Simulation summary

Crystal & Space group & System & experimental value & Functional & Remark & net magnetization [μB per atom] \\
\hline
CmPd3 & Pm-3m & - & - & HSEsol & - & 0.00 \\
Cr-Ru-Ir compound CrRuIr2 & P4/mmm & - & - & SCAN & doubtful & 0.24 \\
uranium manganese germanide UMn2Ge2 & I4/mmm & - & net moment = 1.2 μB/atom (roughly, at a low temperature, by pulsed-field magnetisation, on a single crystal) & HLE17 & doubtful & 0.73 \\
vanadium telluride V5Te4 & I4/m & at 1.5 gigapascals & - & HSE06 & doubtful & 1.00 \\
BaRuSbO6 & P312 & - & - & AM05 & - & 0.32 \\
Cr-Co-Ga compound CrCo4Ga3 & P4/mmm & at 16 gigapascals & CoCr0.25Ga0.75 (alloy) at ambient pressure: saturation moment per atom = 0.35 μB (0 K, quenched, bulk magnetic measurements) & PBEsol & - & 0.42 \\
scandium manganese zinc nitride Sc6MnZnN2 & R32 & - & - & M06-SX & - & 0.49 \\
Cr-Pd compound CrPd2 & Fmmm & - & - & PBEsol+SOC & - & 0.00 \\